Computed values

* SnSi3C2Ge2 (P-4m2): PET-MAD-S 1.6 (machine-learned potential) volume 16.2 Å³ per atom
* Mn2Pd3Ni (C2/m), -2.4% strain along [010], no Poisson relaxation: PBEsol net magnetic moment 1.49 μB per atom
* LiZrCoSi (F-43m), using the LiZrIrSi cell parameters: r2SCAN elastic constant C44 55.65 GPa, largest spin moment on one atom 0.000 μB, Poisson's ratio (Hill average) 0.238, longitudinal speed of sound in a polycrystal 5.567 km/s, transverse speed of sound in a polycrystal 3.263 km/s, elastic Debye temperature 438.6 K
* V2WC2 (Cmc2_1): r2SCAN refractive index at 589 nm 3.173, refractive index at 193 nm 2.350
* Ca3In2As4 (C2/m): PBEsol bulk modulus 46 GPa
* Co2NiAl3 (P4/mmm): MACE-MPA-0 (machine-learned potential) volume 11.7 Å³ per atom
* In3NP2 (P3m1): PBEsol volume 21.9 Å³ per atom
* ordered In0.75Ga0.25P (R-3m), at 6 gigapascals: TASK computed band gap 0.00 eV [expt.: In0.75Ga0.25P (P63mc): band gap 1.6 eV (nanostructure, 10 K, photoluminescence assigned to band-to-band emission)]